Cs2NaVI6 (No. 164) by DFT (LDA) (remark: doubtful: the average over energy may be far from the value at the Fermi level itself, and can even change the other way) => density of states within about 0.2 eV of the Fermi level 0.734 states/eV per atom
CePtSi (No. 109), at a pressure of 1.5 GPa by DFT-r2SCAN => change in volume -1.159 %
MnIrCoGe (No. 216) by MACE-MPA-0 (machine-learned potential) => shear modulus (Hill average) 47.40 GPa, Young's modulus (Hill average) 132.7 GPa, elastic constant C11 241.2 GPa, elastic constant C12 210.3 GPa, elastic constant C44 95.87 GPa, Poisson's ratio (Hill average) 0.400
F (No. 166), at a pressure of 2 GPa by HSE06+D3 (remark: doubtful: two programs disagree under rVV10) => volume 13 Å³/atom
SrPtAl (P213) by PET-OMat-S (machine-learned potential) => volume 26 Å³/atom
BaIrPb (No. 129), at a pressure of 4 GPa by PET-OMat-S (machine-learned potential) => volume 28 Å³/atom
Heusler Ni2CuSn, +3% [110] uniaxial strain, lateral dimensions fixed by DFT-HSE06 => theoretical band gap 0.0 eV
KRbCd2Rh2Cl12 (No. 5) by DFT-PBEsol => theoretical smallest direct gap 1.937 eV
Ag2GeS3 (No. 36) by SevenNet-l3i5 (machine-learned potential) => volume 23 Å³/atom; vs measured: volume = 22.06 Å³/atom (diffraction)
CrFePt6 (No. 123), -1.6% (110) biaxial strain by MACE-MPA-0 (machine-learned potential) => volume 15 Å³/atom
Lu3AlO6 (No. 36), +3.6% (100) biaxial strain, out-of-plane dimension fixed by DFT-PBEsol => theoretical band gap 3.8 eV
SrIrFe (No. 74) by PBEsol+DMFT => largest lasting moment of a d shell in the paramagnet 2.557 μB, largest instantaneous moment of a d shell 2.745 μB